Simulation summary

Crystal & Symmetry & System & Theory & Remark & Calculated E$_g$ [eV] & observed \\
\hline
CoAgSn$_2$ & P-3m1 & cell parameters taken from CoCuSn$_2$ & DFT (PBEsol) & - & 0.00 & - \\
chalcopyrite CdSiAs$_2$ & - & under biaxial strain of -1.5% in the (100) plane & r2SCAN meta-GGA & - & 1.16 & unstrained CdSiAs2 (chalcopyrite, I-42d): band gap = 1.55 eV \\
FePdPtAu$_5$ & Pmm2 & - & HSE06 hybrid DFT & not the ground state & 0.00 & - \\
C$_{10}$H$_{10}$Cl$_2$HgN$_6$O$_2$ & P-1 & P = 6 GPa & DD-RSH-CAM & - & 4.45 & - \\
Cd$_8$Pb & I4/mmm & - & DFT (PBEsol) & - & 0.00 & - \\
MgZn$_2$F$_6$ & P-31m & - & vdW-DF-cx & - & 4.52 & - \\
Hf3NbC2N2 & R3m & on the lattice of Ti3NbC2N2 & HSE06 hybrid DFT & - & 0.00 & - \\
ZnCd$_4$S$_4$Se & P1 & - & HSE06 hybrid DFT & - & 2.12 & - \\
inverse perovskite Ti$_3$InN & - & under biaxial strain of +2% in the (001) plane & HSE06 hybrid DFT & - & 0.00 & - \\
MgZnO$_2$ & R-3m & - & rSCAN & - & 3.35 & Mg0.5Zn0.5O (alloy): band gap = 4.5 eV (film) \\
Ti$_2$SiMoC$_4$ & C2/m & - & rMS-RPBEl & - & 0.00 & - \\
Y$_3$RhAgPdGa$_3$ & P-6 & uniaxially strained by +1.5% along [11-20], zero transverse strain & HSE06 hybrid DFT & - & 0.00 & - \\
CaPbCu4O6 & Pmm2 & - & PBEsol+SOC & - & 0.00 & - \\
CH$_7$N$_7$O$_4$ & Pc & under biaxial strain of +3.6% in the (001) plane & r2SCAN+D4 & - & 2.89 & - \\
CO$_2$ & P4$_2$/mnm & - & DFT-LDA & - & 6.36 & - \\
tetragonal Nb$_5$Ge$_3$ & - & +1% biaxial strain in (100), no Poisson relaxation & HSE12s & - & 0.00 & unstrained Nb5Ge3 (I4/mcm): band gap = 0 eV (a metal, no gap) \\
TiAuAl & P63/mmc & +1.5% biaxial strain in the (10-10) plane & MS-PBEl & - & 0.00 & - \\
IrPd2AgO6 & R3 & on the lattice of IrNi2AgO6 & HSE06 hybrid DFT & - & 0.00 & - \\
Hf3ZrC2 & Pm & - & OFR2 & - & 0.00 & - \\
Pb$_3$SnS$_3$Te & Amm2 & - & r2SCAN meta-GGA & doubtful: the gap is so narrow that the bands may be crossed or inverted & 0.13 & - \\
Sc$_2$S$_3$ & Fddd & P = 1 GPa & HSE06 hybrid DFT & - & 1.94 & Sc2S3 (Fddd): optical gap = 2.53 eV (at an unstated temperature, by diffuse reflectance, on a powder) \\
Pt$_4$AuNi$_5$ & P4/mmm & treated as non-magnetic & HISS & - & 0.00 & - \\
SrMnNiSi$_2$ & C2 & - & HSE06 hybrid DFT & - & 0.00 & - \\
AlGa$_3$P$_2$As$_2$ & Cm & - & HSE06@PBE & - & 1.99 & - \\
Cs2MgCdAg2S4 & C222 & - & HSEsol & - & 3.15 & - \\
CaCrO2 & P4/mmm & - & optB88-vdW & not the ground state & 0.00 & - \\
Ga$_3$Al$_2$P$_4$Sb & Imm2 & - & GW (G₀W₀@r2SCAN) & - & 1.66 & - \\
BaCu$_2$Al & R-3m & - & WC & - & 0.00 & - \\
K$_2$Au$_2$TiSe$_4$ & C222 & cell parameters taken from K$_2$Ag$_2$TiSe$_4$ & r2SCAN meta-GGA & - & 1.08 & - \\
CrSn$_3$ & I4/mmm & - & r2SCAN+rVV10 & - & 0.00 & - \\
Ti$_4$CoCu$_3$ & I4mm & under biaxial strain of -0.8% in the (001) plane & DFT (PBEsol) & - & 0.00 & - \\
NpCl$_3$ & P6$_3$/m & uniaxially strained by +1.5% along [0001], zero transverse strain & HSE06 hybrid DFT & - & 3.19 & - \\